MgCd5S3Se3 (space group P3m1) was studied in PET-MAD-S 1.6 (machine-learned potential) (remark: without LO-TO splitting), where its top zone-centre optical mode equals 326 cm^-1.
Cd2SSe (space group P3m1) (+1.5% uniaxial strain along [0001]) was studied in Stillinger-Weber (force field) (remark: without LO-TO splitting), where its top zone-centre optical mode equals 360 cm^-1.
cubic perovskite caesium cadmium fluoride (space group Pm-3m) (-1% biaxial strain parallel to (001)) was studied in GGA-PBEsol (remark: without LO-TO splitting), where its top zone-centre optical mode equals 409 cm^-1.
Within EAM (force field), PdCu7 (space group Pmm2) (remark: without LO-TO splitting) is found to have a top zone-centre optical mode of 255 cm^-1.
Within GGA-PBE, NaLaO2 (space group R-3m) (remark: doubtful; without LO-TO splitting) is found to have a top zone-centre optical mode of 414 cm^-1.
Within SevenNet-0 (machine-learned potential), K2BaGeO4 (space group I-4) (remark: without LO-TO splitting) is found to have a top zone-centre optical mode of 681 cm^-1.
graphite (C) (space group P63/mmc) (+1% biaxial strain in the (0001) plane) was studied in GFN1-xTB (tight binding) (remark: doubtful: differences from other cells or methods may come from unequal k-meshes, smearings or other settings; without LO-TO splitting), where its top zone-centre optical mode equals 1362 cm^-1. When unstrained C (graphite, P63/mmc) is measured, the highest zone-centre phonon is 1588 cm⁻¹ (E2u intralayer mode, IR active, infrared reflectance).
InAl2P3 (space group I-4m2) (on the lattice of InAl2As3) was studied in LDA (remark: without LO-TO splitting), where its top zone-centre optical mode equals 389 cm^-1.
Within PET-OMAD-S (machine-learned potential), K3Cl2Br (space group I4/mmm) (under uniaxial strain of +3% in the [110] direction) (remark: without LO-TO splitting) is found to have a top zone-centre optical mode of 145 cm^-1.
rutile SnO2 (space group P42/mnm) (+1.5% biaxial strain in the (001) plane) was studied in PW91 (remark: without LO-TO splitting), where its top zone-centre optical mode equals 675 cm^-1. In experiments on unstrained SnO2 (rutile, P42/mnm), the highest zone-centre phonon is 777 cm⁻¹ (single crystal, B2g mode).
Within PET-OMat-S (machine-learned potential), zinc-blende gallium monoarsenide (remark: without LO-TO splitting) is found to have a top zone-centre optical mode of 252 cm^-1. Experimentally, it has a highest zone-centre phonon of 269.1 cm⁻¹ (polycrystal, 295 K, micro-Raman).
Within SevenNet-l3i5 (machine-learned potential), AcH2 (space group Fm-3m) (remark: without LO-TO splitting) is found to have a top zone-centre optical mode of 912 cm^-1.